Simulation summary

* SrAl2Cl8 [I41/acd]: HSE ε_∞ 2.42, n 1.55, birefringence δ 0.009, normal-incidence reflectance below the band gap 0.047, high-frequency polarizability α_∞ 24.8 Å³ per formula unit
* Nd2OSeF2 [P63/m]: HSE ε_∞ 4.28, n 2.07, birefringence δ 0.167, normal-incidence reflectance below the band gap 0.121, high-frequency polarizability α_∞ 13.4 Å³ per formula unit
* RhSi2O(PO4)3 [P321, #150]: HSE ε_∞ 2.62, n 1.62, birefringence δ 0.032, normal-incidence reflectance below the band gap 0.056, high-frequency polarizability α_∞ 20.9 Å³ per formula unit
* AgScSe2 (silver scandium selenide) [P-3m1, #164]: HSE ε_∞ 8.91, n 2.98, birefringence δ 0.058, normal-incidence reflectance below the band gap 0.248, high-frequency polarizability α_∞ 15.1 Å³ per formula unit
* monazite-type CaSO4: r²SCAN ε_∞ 2.72, phonon contribution to the static permittivity 6.14, n 1.65, birefringence δ 0.042, normal-incidence reflectance below the band gap 0.060, high-frequency polarizability α_∞ 6.19 Å³ per formula unit [measured: CaSO4 (anhydrite, Cmcm): electronic permittivity 2.5 (polycrystal, at optical frequencies), size of the birefringence 0.044 (at 589 nm); CaSO4 (anhydrite, orthorhombic): refractive index 1.576 (at 589 nm)]
* MgZn2BeO4 (magnesium zinc beryllium oxide) [I-42m, #121]: r²SCAN ε_∞ 3.50, phonon contribution to the static permittivity 4.24, n 1.87, birefringence δ 0.004, normal-incidence reflectance below the band gap 0.092, high-frequency polarizability α_∞ 8.97 Å³ per formula unit
* Ga-1212 (Sr2YCu2GaO7): r²SCAN and HSE06 ε_∞ 4.12, phonon contribution to the static permittivity 9.62, n 2.03, birefringence δ 0.144, normal-incidence reflectance below the band gap 0.116, high-frequency polarizability α_∞ 20.4 Å³ per formula unit
* double perovskite Ba2ScNbO6: HSE ε_∞ 4.45, n 2.11, birefringence δ 0.000, normal-incidence reflectance below the band gap 0.127, high-frequency polarizability α_∞ 17.8 Å³ per formula unit
* BaEr2NiO5 (barium erbium nickel oxide) [Immm, #71]: HSE ε_∞ 4.12, n 2.03, birefringence δ 0.031, normal-incidence reflectance below the band gap 0.115, high-frequency polarizability α_∞ 14.6 Å³ per formula unit
* NaMnVO4 (sodium manganese vanadium oxide) [Pnma, #62]: r²SCAN+U and HSE06 ε_∞ 3.79, phonon contribution to the static permittivity 12.1, n 1.95, birefringence δ 0.075, normal-incidence reflectance below the band gap 0.103, high-frequency polarizability α_∞ 9.96 Å³ per formula unit
* CaYMo2O8 [I-4]: HSE ε_∞ 4.27, n 2.07, birefringence δ 0.011, normal-incidence reflectance below the band gap 0.121, high-frequency polarizability α_∞ 18.9 Å³ per formula unit
* orthorhombic Gd2TiO5: GGA-PBEsol ε_∞ 4.79, phonon contribution to the static permittivity 12.2, n 2.19, birefringence δ 0.043, normal-incidence reflectance below the band gap 0.139, high-frequency polarizability α_∞ 14.5 Å³ per formula unit
* BaMgSiS4 [P21/m, #11]: HSE ε_∞ 4.46, n 2.11, birefringence δ 0.051, normal-incidence reflectance below the band gap 0.128, high-frequency polarizability α_∞ 21.3 Å³ per formula unit
* LiNO3 [R-3c, #167]: r²SCAN ε_∞ 2.56, phonon contribution to the static permittivity 4.23, n 1.60, birefringence δ 0.265, normal-incidence reflectance below the band gap 0.053, high-frequency polarizability α_∞ 3.86 Å³ per formula unit [measured: refractive index 1.737 (at 589 nm, in the basal plane)]
* LaTaO4 (lanthanum tantalum oxide) [I41/a, #88]: r²SCAN ε_∞ 4.15, phonon contribution to the static permittivity 11.5, n 2.04, birefringence δ 0.035, normal-incidence reflectance below the band gap 0.117, high-frequency polarizability α_∞ 10.4 Å³ per formula unit [measured: LaTaO4 (monoclinic P21/c): electronic permittivity 4.63 (ceramic, 300 K, infrared reflectivity fit)]
* Ba2MnO4 (barium manganese oxide) [I4/mmm, #139]: r²SCAN+U and HSE06 ε_∞ 5.44, n 2.33, birefringence δ 0.193, normal-incidence reflectance below the band gap 0.160, high-frequency polarizability α_∞ 14.6 Å³ per formula unit, largest ω_LO among the polar modes 615 cm^-1
* ThSiO4 [I41/amd, #141]: HSE ε_∞ 3.36, n 1.83, birefringence δ 0.059, normal-incidence reflectance below the band gap 0.087, high-frequency polarizability α_∞ 8.51 Å³ per formula unit [measured: refractive index 1.8 (tetragonal, single value listed)]
* In2ZrBr6 (indium zirconium bromide) [P4/mnc, #128]: HSE ε_∞ 4.64, n 2.15, birefringence δ 0.031, normal-incidence reflectance below the band gap 0.134, high-frequency polarizability α_∞ 37.0 Å³ per formula unit
* intermetallic SrCaAuBi [F-43m, #216]: r²SCAN and r²SCAN+rVV10 ε_∞ 27.6, phonon contribution to the static permittivity 12.5, n 5.26, birefringence δ 0.000, normal-incidence reflectance below the band gap 0.463, high-frequency polarizability α_∞ 24.7 Å³ per formula unit
* LiBrO4·3H2O [P63mc, #186]: r²SCAN and r²SCAN+rVV10 ε_∞ 2.46, phonon contribution to the static permittivity 2.94, n 1.57, birefringence δ 0.052, normal-incidence reflectance below the band gap 0.049, high-frequency polarizability α_∞ 10.7 Å³ per formula unit
* Ba6SrZr(BO3)6 [R-3]: HSE ε_∞ 3.03, n 1.74, birefringence δ 0.013, normal-incidence reflectance below the band gap 0.073, high-frequency polarizability α_∞ 45.1 Å³ per formula unit
* NbMoO4 (niobium molybdenum oxide) [Cmmm, #65]: PBEsol+U (remark: has imaginary modes) ε_∞ 7.09, n 2.66, birefringence δ 0.511, normal-incidence reflectance below the band gap 0.206, high-frequency polarizability α_∞ 11.4 Å³ per formula unit, largest ω_LO among the polar modes 791 cm^-1
* Rb2BaMo2O8 [R-3m]: HSE ε_∞ 2.86, n 1.69, birefringence δ 0.044, normal-incidence reflectance below the band gap 0.066, high-frequency polarizability α_∞ 21.6 Å³ per formula unit
* Sr6TeSe3S2 [C2/m, #12]: HSE ε_∞ 4.64, n 2.15, birefringence δ 0.008, normal-incidence reflectance below the band gap 0.134, high-frequency polarizability α_∞ 47.8 Å³ per formula unit
* BaAuTeF [P4/nmm]: r²SCAN and r²SCAN+rVV10 (remark: has imaginary modes) ε_∞ 7.40, n 2.72, birefringence δ 0.644, normal-incidence reflectance below the band gap 0.214, high-frequency polarizability α_∞ 15.5 Å³ per formula unit, largest ω_LO among the polar modes 315 cm^-1
* TiPtSi [F-43m]: r²SCAN ε_∞ 16.3, phonon contribution to the static permittivity 5.26, n 4.03, birefringence δ 0.000, normal-incidence reflectance below the band gap 0.363, high-frequency polarizability α_∞ 10.1 Å³ per formula unit
* Ba3Cu2Sc2O5S2 [I4/mmm, #139]: HSE ε_∞ 4.94, n 2.22, birefringence δ 0.082, normal-incidence reflectance below the band gap 0.144, high-frequency polarizability α_∞ 31.6 Å³ per formula unit
* BiInV2O8 [P-3m1]: r²SCAN (remark: has imaginary modes) ε_∞ 4.17, n 2.04, birefringence δ 0.172, normal-incidence reflectance below the band gap 0.117, high-frequency polarizability α_∞ 22.2 Å³ per formula unit, largest ω_LO among the polar modes 1007 cm^-1
* BaAg2SiS4 [I222, #23]: r²SCAN ε_∞ 5.62, phonon contribution to the static permittivity 5.50, n 2.37, birefringence δ 0.166, normal-incidence reflectance below the band gap 0.165, high-frequency polarizability α_∞ 26.8 Å³ per formula unit
* Ba2HoInSe5 (barium holmium indium selenide) [Cmc21, #36]: r²SCAN and r²SCAN+rVV10 ε_∞ 6.12, phonon contribution to the static permittivity 6.98, n 2.47, birefringence δ 0.094, normal-incidence reflectance below the band gap 0.180, high-frequency polarizability α_∞ 40.0 Å³ per formula unit
* NiB2S4O16 [C2/c]: r²SCAN+U and HSE06 ε_∞ 2.46, phonon contribution to the static permittivity 2.23, n 1.57, birefringence δ 0.026, normal-incidence reflectance below the band gap 0.049, high-frequency polarizability α_∞ 21.1 Å³ per formula unit
* CaIn2As2O7 [R32]: r²SCAN (remark: has imaginary modes) ε_∞ 3.26, n 1.81, birefringence δ 0.108, normal-incidence reflectance below the band gap 0.082, high-frequency polarizability α_∞ 21.6 Å³ per formula unit, largest ω_LO among the polar modes 887 cm^-1